Calculated properties

| Compound | Symmetry | System | measured | Method | Result |
|---|---|---|---|---|---|
| Ni3Ag3Sn2 | Pm | - | - | LDA | DOS near EF (about ±0.2 eV) 0.514 states/eV per atom |
| K4Ga4SSe7 | P3m1 | at 2 GPa | - | PBE+D3(BJ) | DOS near EF (about ±0.4 eV) 0.820 states/eV per atom |
| InGaAl2O6 | Cm | -1% uniaxial strain along [100] | - | PBEsol | cell volume per atom 11 Å^3/atom |
| InAl4GaN6 | P3m1 | +1% biaxial strain in the (10-10) plane | - | PET-OMAD-S (machine-learned potential) | cell volume per atom 12 Å^3/atom |
| ScLuAl2O6 | P-3m1 | - | - | PBEsol | formation energy per atom -3.4 eV/atom |
| In5P3As2 | I-4m2 | - | In5P3As2 (alloy, F-43m): band gap = 0.93 eV (film, 4 K, photoluminescence) | HSE06 | calculated energy gap 0.7 eV |
| WMoS6 | P4/mmm | - | - | revPBE | DOS near EF (about ±0.2 eV) 0.678 states/eV per atom |
| TaNbAsP | Imm2 | at 2.5 GPa | - | MACE-MPA-0 (machine-learned potential) | cell volume per atom 16 Å^3/atom |